Al6P5As in P3m1, no. 156 by MACE-MPA-0 (machine-learned potential) => volume 21 Å³ per atom
In2GaPAs2 in Cm, no. 8, (001) in-plane biaxial strain of -1% by PBEsol => lattice constant a 13.60 Å, lattice constant b 4.109 Å, lattice constant c 5.924 Å, density 5.317 g/cm³, mean distance to the nearest neighbour 2.447 Å, shortest distance from Ga to its first shell of neighbours 2.344 Å
zinc-blende HgTe by PBEsol0 => theoretical smallest direct gap 0.499 eV [experimental value: band gap = 0 eV (a semimetal, at an unstated temperature)]
CoPt2Ni in P3m1, no. 156 by EAM (force field) => shear modulus (Hill average) 61.42 GPa, Young's modulus (Hill average) 168.4 GPa, elastic constant C11 309.6 GPa, elastic constant C12 196.8 GPa, elastic constant C13 161.6 GPa, elastic constant C33 298.9 GPa